First-principles data

Calculations on Cu2HgGeS4 [I-42m] (with the lattice vectors of Cu2FeGeS4) with PBE+rVV10L yield a calculated band gap of 0.5 eV. In the lab, unstrained Cu2HgGeS4 (high-temperature orthorhombic, Pmn21) shows a band gap of 1.6 eV.

With HSEsol, we obtain for Pb3Zr2TiO9 [Cm] a calculated band gap of 4.1 eV.

Calculations on Cu2AlGaS4 [I-4] with PBE0 yield a calculated band gap of 3.1 eV.

Calculations on Ba2TiSnO6 [P4/mmm] with HSEsol yield a calculated band gap of 3.9 eV.

Calculations on In2GaAlO6 [Cm] with PBEsol yield a calculated band gap of 1.9 eV.

With HSE06@PBE, we obtain for HfO2 [P42/nmc] (-3% biaxial strain in the (001) plane, other dimensions held) a calculated band gap of 6.4 eV. In experiments on unstrained HfO2 (monoclinic, P21/c), the band gap is 5.7 eV.

With vdW-DF2, we obtain for PtSbS3 [C2/m] a calculated band gap of 0.0 eV.

With r2SCAN0, we obtain for ordered Mg0.5Cd0.5Se [R3m] a calculated band gap of 3.4 eV.

Calculations on MnBr2 [C2/m] (pressure: 1 GPa) with rev-vdW-DF2 yield a calculated band gap of 1.4 eV. As measured, MnBr2 (P-3m1) has a band gap of 4.4 eV (film, 1 layer, 1.7 K, scanning tunnelling spectroscopy).

With revTPSS, we obtain for γ-Ge3N4 [Fd-3m] (uniaxial [110] strain of +1%) a calculated band gap of 1.8 eV.

Calculations on Pb2ZrTaO6 [P4/mmm] (at 12 GPa) with optB88-vdW yield a calculated band gap of 0.0 eV.

Calculations on Nb2CN [R-3m] (+2% equibiaxial strain in (10-10)) with r2SCAN+rVV10 yield a calculated band gap of 0.0 eV.

With PBE+D3(BJ), we obtain for ordered Mg0.2Zn0.8S [R3m] (+1.5% equibiaxial strain in (0001)) a calculated band gap of 2.0 eV.

With HSE06, we obtain for brannerite-type ZnV2O6 [C2/m] a calculated band gap of 3.6 eV. Measurements on ZnV2O6 (C2/m) find a band gap of 2.09 eV (powder, diffuse reflectance).

Calculations on NaLiFe2As2 [P4mm] with MS2 yield a calculated band gap of 0.0 eV.

With HSE06@PBE, we obtain for a 2D sheet of ordered In0.5Ga0.5S a calculated band gap of 3.0 eV.

Calculations on Lu3TaO7 [Cmmm] with SCAN yield a calculated band gap of 3.6 eV.

Calculations on CuMnO2 [P-1] (uniaxial [001] strain of +3%) with PBEsol yield a calculated band gap of 0.7 eV.

With mBJ, we obtain for LiAg7O4 [C2/m] a calculated band gap of 0.9 eV.

Calculations on zinc-blende AlP [F-43m] (-1.5% uniaxial strain along [001]) with PBE yield a calculated band gap of 1.5 eV. Experimentally, unstrained AlP (F-43m) has a band gap of 2.45 eV (300 K).

With HSEsol, we obtain for ordered HfS0.5Se1.5 [P3m1] a calculated band gap of 0.9 eV. As measured, HfS0.5Se1.5 (alloy, P-3m1) has a band gap of 1.35 eV (300 K, optical absorption edge).

With PBE+D3(BJ), we obtain for AuSbPBr [P3m1] (at 1 GPa) a calculated band gap of 0.0 eV.

Calculations on InAlO3 [R3c] (+1% equibiaxial strain in (11-20)) with PBEsol yield a calculated band gap of 2.3 eV.

With GW (G0W0 from PBE), we obtain for AuAlAsCl [R3m] a calculated band gap of 1.8 eV.

With HSE06@PBE, we obtain for hexagonal CdSe (uniaxial [11-20] strain of -1.5%) a calculated band gap of 1.5 eV. When unstrained CdSe (wurtzite, P63mc) is measured, the band gap is 1.73 eV.

Calculations on rock-salt CaTe [Fm-3m] (+2% uniaxial strain along [001], other dimensions held) with PBEsol yield a calculated band gap of 1.4 eV. Experimentally, unstrained CaTe (Fm-3m) has an optical gap of 4.1 eV.

Calculations on B1 LaAs (-1.2% equibiaxial strain in (001)) with PBEsol yield a calculated band gap of 0.0 eV.

With PBE0@PBE, we obtain for AlB3N4 [Pmm2] (pressure: 3 GPa) a calculated band gap of 4.3 eV.

Calculations on MoReTe4 [P-6m2] (pressure: 1.5 GPa) with HSEsol yield a calculated band gap of 0.0 eV.

With HSE03, we obtain for CuAu-ordered GaP0.5As0.5 (with the lattice vectors of Al2PAs) a calculated band gap of 1.7 eV. In experiments on unstrained GaP0.5As0.5 (alloy, F-43m), the band gap is 2.0 eV (300 K).

With HSE06, we obtain for W2S3Se [P3m1] a calculated band gap of 1.5 eV.

With SCAN, we obtain for CuSbF4 [Cmmm] (pressure: 8 GPa) a calculated band gap of 0.0 eV.